Calculated properties

formula; space group; case; functional; remark; result; experiment
SnSb2Te4; R-3m, rhombohedral; substitutional Hf on the Sn site (Hf(Sn)), 1 in 4; hybrid DFT (HSE06); -; "calculated largest eigenvalue gap in the neighborhood of the Fermi level 0.582 eV; calculated HOMO-LUMO gap 0.000 eV"; -
BaCaAsF; -; (101)-cut slab, about 8 Å thick (on the ordered crystal's own axes), with Cd for the outermost Ca; hybrid DFT (HSE06); -; calculated VBM–CBM gap 1.89 eV; -
orthorhombic lanthanum gallate; Pnma, orthorhombic; substitutional Pr on the La site (Pr(La)), 1 in 8; MACE-MPA-0+D3(BJ) (machine-learned potential); -; substitutional energy 0.32 eV; -
SrPt2As2; P21/c, monoclinic; (0 1 0) facet, 6.7 Å film; DFT-PBEsol; -; density of electronic states g(E) within roughly 0.4 eV on either side of the Fermi level 0.574 states/eV per atom; -
In2Ga2NSb3; C2, monoclinic; substitutional S on the N site (S(N)), 1 in 4; N12; doubtful: it includes the strain energy of another functional's geometry; substitutional energy -1.17 eV; -
CaRuNiGa2; I-4m2, tetragonal; -; MACE-MPA-0 (machine-learned potential); -; lowest optical phonon frequency at Γ (imaginary shown as negative) 83.72 cm^-1; -
VAu; P4/nmm, tetragonal; neutral O at an interstitial site (O(i)), 32-atom cell, from the pure elements; DFT-PBEsol; -; formation energy 1.80 eV; -
LaZnNiGe2; I-4m2, tetragonal; substitutional Au on the Zn site (Au(Zn)), 1 in 5; DFT-PBEsol; -; substitutional energy 0.06 eV; -
alpha-PbO2-type manganese(II) fluoride; -; neutral Mn vacancy (V(Mn)), 24-atom cell; DFT-PBEsol; doubtful; calculated largest eigenvalue gap in the neighborhood of the Fermi level 1.021 eV; undoped MnF2 (rutile, P42/mnm): band gap 9.0 eV
VPd3; P63/mmc, hexagonal; -; SevenNet-l3i5 (machine-learned potential); -; bulk modulus B 170 GPa; VPd3 (I4/mmm): bulk modulus 180.3 GPa (ultrasonic sound velocities at 10 MHz)
V2ZnN; R-3m, rhombohedral; -; SG4; -; calculated VBM–CBM gap 0.00 eV; -
V2MoFe; Fm-3m, cubic; (1 1 0) facet, 6.2 Å film; HISS+SOC; -; calculated VBM–CBM gap 0.00 eV; -
Sc4Ga3Si; Pmm2, orthorhombic; substitutional In on the Si site (In(Si)), 1 in 4; r2SCAN+SOC; -; density of electronic states g(E) within roughly 0.4 eV on either side of the Fermi level 0.681 states/eV per atom; -
Pd2AgSn; P4/mmm, tetragonal; -; DFT (LDA); -; density of electronic states g(E) within roughly 0.4 eV on either side of the Fermi level 0.460 states/eV per atom; -
Cs2CdS2; Ibam; Br substituting for S, 1 in 12; HISS; -; "calculated largest eigenvalue gap in the neighborhood of the Fermi level 1.972 eV; calculated HOMO-LUMO gap 1.061 eV; total spin magnetic moment of the cell 1 μ_B; largest atomic spin magnetic moment 0.184 μ_B"; -
Pt; P63/mmc; (10-10) surface, 9.5 Å film; DFT-PBEsol; -; density of electronic states g(E) within roughly 0.4 eV on either side of the Fermi level 1.190 states/eV per atom; -
CaLa4Au5; P4/mmm, tetragonal; (1 0 1) facet, 10.8 Å film; optB88-vdW; -; WF 2.77 eV; -
4Hb-tantalum diselenide; -; substitutional Hf on the Ta site (Hf(Ta)) (site 2 of 2), 1 in 12; r2SCAN+D3(BJ); -; density of electronic states g(E) within roughly 0.4 eV on either side of the Fermi level 0.527 states/eV per atom; -
Ca2TiRh4As3; P-4m2, tetragonal; substitutional Sb on the As site (Sb(As)) (4-fold site), 1 in 9; r2SCAN+rVV10; -; substitutional energy 0.39 eV; -
LaZrN2; R-3m, rhombohedral; neutral N vacancy (V(N)), 28-atom cell, from the pure elements; r2SCAN+SOC; doubtful: it includes the strain energy of another functional's geometry; formation energy 3.73 eV; -
Sc2S3; Fddd; (001) surface, 5.5 Å film; DFT (LDA); -; ionisation energy 5.57 eV; -
trinickel aluminide; Pmmn, orthorhombic; (1 0 0) facet, 6.1 Å film; EAM (force field); -; specific surface energy 1.49 J/m^2; -
Ru3Ir2Co; P-3m1, trigonal; -; DFT (r2SCAN); doubtful; "Hill-averaged shear modulus G_H 195.8 GPa; Young's modulus E in the Hill approximation 484.4 GPa; elastic stiffness coefficient c11 621.1 GPa; elastic stiffness coefficient c12 175.6 GPa; elastic stiffness coefficient c13 144.8 GPa; elastic stiffness coefficient c33 593.2 GPa"; -
TiAl2; Cmmm, orthorhombic; substitutional In on the Ti site (In(Ti)), 1 in 12; vdW-DF; -; density of electronic states g(E) within roughly 0.4 eV on either side of the Fermi level 0.511 states/eV per atom; -
HgSn3SbAs; P21/m, monoclinic; (0 1 0) facet, 4.1 Å film; DFT (r2SCAN); doubtful; WF 4.47 eV; -
Ta3W2Mo; P4/mmm, tetragonal; (1 1 0) facet, 4.5 Å film; EAM (force field); -; specific surface energy 2.16 J/m^2; -
MgCu2SbS4; I-42m, tetragonal; neutral antisite Sb on the Mg sublattice (Sb(Mg)), 32-atom cell, from the pure elements; DFT (r2SCAN); -; formation energy 3.83 eV; -
Co2HfSi2; I4/mmm; -; MS-B86bl; -; density of electronic states g(E) within roughly 0.4 eV on either side of the Fermi level 0.456 states/eV per atom; -
MoNi2Zn; -; (110)-cut slab, about 7 Å thick, with Ti for the outermost Mo; BEEF-vdW; -; WF 4.44 eV; -
Sc3Hf2ZrIr6; Cmmm, orthorhombic; -; M11-L; -; density of electronic states g(E) within roughly 0.4 eV on either side of the Fermi level 0.444 states/eV per atom; -
MoSSe; Pmma, orthorhombic; free-standing 2D crystal, 1 layer; r2SCAN+D3(BJ); -; ionisation energy 5.80 eV; -
HfVS2Se2; -; neutral S vacancy (Vac(S)) (next to 1 Hf and 2 V) in a sheet, 36-atom cell; DFT (LDA); doubtful; WF 5.53 eV; -